Computed values

Task: estimate the r²SCAN+rVV10 result for CsThSe2F (P2_1/m).
Answer: volume 33 Å³/atom

Task: estimate the r2SCAN result for NbVFe (Imma).
Answer: site-projected magnetic moment of Nb 0.11 μB, site-projected magnetic moment of V -0.50 μB and site-projected magnetic moment of Fe 2.12 μB

Q: What does r2SCAN give for ScMg4Zr (Pmmm)?
A: The imaginary part of the interband dielectric function at 0.5 eV is 66, the imaginary part of the interband dielectric function at 0.75 eV is 50, the imaginary part of the interband dielectric function at 1 eV is 40, the imaginary part of the interband dielectric function at 1.25 eV is 33, the imaginary part of the interband dielectric function at 1.5 eV is 23 and the imaginary part of the interband dielectric function at 2 eV is 14.

Q: What does r2SCAN give for FeRh2Cu (P4/mmm)?
A: The plasma energy is 3.95 eV, the vF,rms is 3.19 ×10⁵ m/s, the resistivity–mean free path product (ρλ) is 11.4 ×10⁻¹⁶ Ω m², the smallest intraband plasma frequency is 1.64 eV, the max. plasma freq. is 4.69 eV and the ρ × λ (best axis) is 8.11 ×10⁻¹⁶ Ω m².

Task: estimate the r2SCAN result for La3Pt2Si2N3 (I4/mmm).
Answer: elastic modulus c11 200 GPa, elastic modulus c12 105 GPa, elastic modulus c13 114 GPa, elastic modulus c33 326 GPa, elastic modulus c44 76.3 GPa and elastic modulus c66 65.9 GPa

Q: What does r2SCAN give for ZnIrSbO6 (P4_2nm)?
A: The bulk/shear modulus ratio is 2.22, the longitudinal sound velocity vL is 6.52 km s⁻¹, the shear wave velocity is 3.46 km s⁻¹, the Debye velocity is 3.87 km s⁻¹, the characteristic Debye temperature Θ is 517 K and the minimum lattice thermal conductivity κ_min is 1.5 W m-1 K-1.

Q: What does r2SCAN give for Hf7Bi (I4/mmm)?
A: The first-neighbor distance r(Hf–Bi) is 3.11 Å and the shortest Hf–Hf bond length is 3.11 Å.

Task: estimate the HSE06 result for BiOF (Pnma).
Answer: theoretical smallest direct gap 4.45 eV, theoretical band gap with SOC 4.12 eV and theoretical minimum direct band gap with spin-orbit coupling 4.15 eV
Measurements on BiOF (P4/nmm) find a band gap of 3.64 eV (optical gap) and a band gap of 3.6 eV (direct).

Task: estimate the r2SCAN result for ZrTiZnN (Cmcm).
Answer: heat of formation -1.2 eV per atom

Task: estimate the r2SCAN result for Lu2Ge2O7 (C2/m).
Answer: VB1–VB2 splitting 0.10 eV

Q: What does r2SCAN give for Ba2BiNbO6 (C2/m)?
A: The linear pressure coefficient of Eg is -29.0 meV/GPa, the theoretical derivative of the band gap with respect to ln V is 3.88 eV, the theoretical V(∂Eg^dir/∂V) is 3.88 eV and the bulk modulus is 133 GPa.

Task: estimate the r²SCAN+U+rVV10 result for K4Mn3SnCl12 (Im-3m).
Answer: magnitude of the spin contribution to the manganese magnetic moment in the presence of SOC 4.40 μB

Task: estimate the r2SCAN result for Sc6NiBi2 (P-62m).
Answer: heat of formation -0.5 eV per atom

Q: What does r²SCAN+U give for Mn2PuO6 (Pnnm)?
A: The theoretical band-gap energy is 0.2 eV.

Task: estimate the r²SCAN+rVV10 result for ScBr3 (R-3).
Answer: linear pressure coefficient of Eg -191 meV/GPa, theoretical derivative of the band gap with respect to ln V 2.95 eV, theoretical V(∂Eg^dir/∂V) 1.10 eV and bulk modulus 15.4 GPa

Task: estimate the r²SCAN+U+rVV10 result for Rb3CrCl7 (P4/mbm).
Answer: net magnetization 0.075 T and degree of spin polarisation at the Fermi energy 92 %

Q: What does r2SCAN give for AgCu2SiS4 (I-42m)?
A: The elastic modulus c11 is 100 GPa, the elastic modulus c12 is 75.8 GPa, the elastic modulus c13 is 67.7 GPa, the elastic modulus c33 is 93.4 GPa, the elastic modulus c44 is 30.7 GPa and the elastic modulus c66 is 38.4 GPa.

Task: estimate the r2SCAN result for GdZnAl (P6_3/mmc).
Answer: electric field gradient (EFG) Vzz at gadolinium nuclei -6.29 ×10²¹ V/m², EFG asymmetry (Gd) 0.00, absolute value of the nuclear quadrupole coupling constant of gadolinium 193 MHz, highest nuclear quadrupole resonance frequency of gadolinium 96.6 MHz, electric field gradient (EFG) Vzz at zinc nuclei 6.05 ×10²¹ V/m² and EFG asymmetry (Zn) 0.00

Task: estimate the r2SCAN result for MgZr2Rh5B2 (P4/mbm).
Answer: first-neighbor distance r(Rh–B) 2.19 Å, first-neighbor distance r(Zr–B) 2.65 Å and first-neighbor distance r(Mg–Rh) 2.68 Å

Q: What does r²SCAN + SOC give for edgarbaileyite (Hg6Si2O7)?
A: The spin-splitting energy ΔE (VB) is 0.00 meV, the valence-band spin-splitting coefficient α is 0.00 eV Å, the spin splitting of the conduction band is 0.00 meV and the spin-splitting strength α in the conduction band is 0.00 eV Å.

Q: What does r2SCAN give for Mn3Ni2Si (Fd-3m)?
A: The site-projected magnetic moment of Ni is 0.22 μB.

Q: What does r2SCAN give for Ca4ZnGa2 (R-3m)?
A: The heat of formation is -0.3 eV per atom.

Task: estimate the r²SCAN+rVV10 result for BaYbMgAs2 (Cmc2_1).
Answer: electric field gradient (EFG) Vzz at barium nuclei -5.41 ×10²¹ V/m², EFG asymmetry (Ba) 0.64, absolute value of the nuclear quadrupole coupling constant of barium 30.8 MHz, highest nuclear quadrupole resonance frequency of barium 16.4 MHz, electric field gradient (EFG) Vzz at magnesium nuclei 1.04 ×10²¹ V/m² and EFG asymmetry (Mg) 0.89

Task: estimate the r2SCAN result for Pt2RhSi (C2/m).
Answer: unscreened Drude plasma frequency ħω_p 3.43 eV, minimum unscreened ħω_p over polarizations 3.06 eV, first (lowest) plasmon energy 18.50 eV, solar absorptance αs (opaque) 41 %, fraction of daylight transmitted by a 10-nm-thick film 16 % and width of the energy range where the principal components of Re ε differ in sign 0.00 eV

Q: What does r2SCAN give for NbMn4Ga (F-43m)?
A: The elastic modulus c11 is 199 GPa, the elastic modulus c12 is 74.1 GPa and the elastic modulus c44 is 84.9 GPa.

Task: estimate the r2SCAN result for K2U2O7 (P2_1/c).
Answer: bandgap (r2SCAN, SOC not included) 2.06 eV

Q: What does r²SCAN+U give for CaCu3Ga2Nb2O12 (Pn-3)?
A: The theoretical smallest direct gap is 2.16 eV.

Q: What does r²SCAN+U+rVV10 shifted to the HSE06 gap give for LiMnIn2Cl5 (Cmc2_1)?
A: The RI (long-wavelength limit) is 2.07, the high-frequency dielectric constant ε∞ is 4.30, the index of refraction n for 589 nm light is 2.21, the long-wavelength birefringence is 0.089, the Δn(589 nm) is 0.204 and the photon energy hν at the 1 per micron onset of direct absorption is 2.59 eV.

Q: What does r²SCAN + SOC give for CsRbBr2 (P4/mmm)?
A: The spin-splitting energy ΔE (VB) is 0.00 meV, the valence-band spin-splitting coefficient α is 0.00 eV Å, the spin splitting of the conduction band is 0.00 meV and the spin-splitting strength α in the conduction band is 0.00 eV Å.

Task: estimate the r2SCAN result for Ti4CN3 (P2/c).
Answer: bulk modulus B0 286 GPa

Q: What does r²SCAN+rVV10 shifted to the HSE06 gap give for C10H16CdN2O4S4 (P-1)?
A: The photon energy hν at the 1 per micron onset of direct absorption is 5.54 eV, the theoretical absorption threshold measured from the band-gap energy is 0.15 eV, the photon energy hν at the 10 per micron onset of direct absorption is 6.01 eV, the direct optical absorption coefficient α at λ = 589 nm is 0.00 per μm and the ideal solar conversion efficiency of a 0.5 micron thick PV cell without phonon-assisted absorption is 0.0 %.

Q: What does HSE06 give for CoRu2O6 (Cmmm)?
A: The largest sphere-integrated Co moment magnitude is 2.56 μB, the largest sphere-integrated Ru moment magnitude is 1.48 μB and the largest sphere-integrated O moment magnitude is 0.14 μB.